Computed values

Within GGA-PBEsol, BeCdMg₂S₄ (#160) is found to have a theoretical energy gap of 2.10 eV. Within rVV10, MoSe₂Te₂V (#156) is found to have an E_f of -0.40 eV atom⁻¹. Within TPSS, Au₃Cu (#123) is found to have a density of states within about 0.2 eV of the Fermi energy of 0.290 states/eV per atom and an average electron speed at the Fermi level of 11.19 10⁵ m/s. CuS₃Si (#51) was studied in r2SCAN+D3(BJ), where its E_f equals -0.51 eV atom⁻¹. Within HSE06+D3, N₂O₂Pt (#166) is found to have an a-axis lattice constant of 3.122 Å, a density ρ of 6.148 g/cm³, an average nearest-neighbour interatomic distance of 1.653 Å, a smallest first-neighbour distance of platinum of 2.020 Å and a maximum distance from Pt to its first-shell neighbors of 2.020 Å. Within vdW-DF3-opt1, Au₇Cu (#225) is found to have a density of states within about 0.2 eV of the Fermi energy of 0.306 states/eV per atom, a Voigt–Reuss–Hill shear modulus of 29.66 GPa, a Hill-averaged Young's modulus of 83.91 GPa, an elastic tensor component C11 of 186.7 GPa, an elastic tensor component C12 of 152.8 GPa and an elastic tensor component C44 of 43.14 GPa. Cd₂Pb₂S₃Se (#166) was studied in LDA, where its bulk modulus K equals 74 GPa. Within HSE, rutile F₂Mg is found to have a theoretical energy gap of 9.38 eV. When it is measured, the band gap is 12.2 eV. Within r²SCAN, C₂Ge₅PbSi₆ (#160) (remark: without LO-TO splitting) is found to have an ω_max(Γ) of 757 cm⁻¹. CaMgInZn3 (I4/mmm) was studied in LDA (remark: doubtful: it includes the strain energy of another functional's geometry), where its mixing enthalpy with respect to P4/mmm CaMg₂Zn₃ and P4/mmm CaIn₂Zn₃ equals -13.35 meV atom⁻¹. Within PET-OMat-S (machine-learned potential), Au₂Ga₂SSe₃ (#5) is found to have an average volume per atom of 25.0 Å3/atom. Ta₃W (#123) was studied in PBEsol+SOC, where its density of states within about 0.2 eV of the Fermi energy equals 1.123 states/eV per atom. Cu₅Os (#65) was studied in r²SCAN (remark: without LO-TO splitting), where its ω_max(Γ) equals 245 cm⁻¹. Within r²SCAN, AlAu₂Ti (#225) (with the lattice vectors of Zr₂TiAl) (remark: without LO-TO splitting) is found to have an ω_max(Γ) of 95 cm⁻¹. rutile GeO₂ (#136) (sheared by +4.5% between the [001] and [100] axes) was studied in LDA, where its theoretical energy gap equals 1.71 eV. When unstrained GeO2 (rutile, P42/mnm) is measured, the band gap is 4.68 eV (10 K, optical absorption). Within GGA-PBEsol, Ge₂Pt₃Sn (#191) (remark: without LO-TO splitting) is found to have an ω_max(Γ) of 240 cm⁻¹.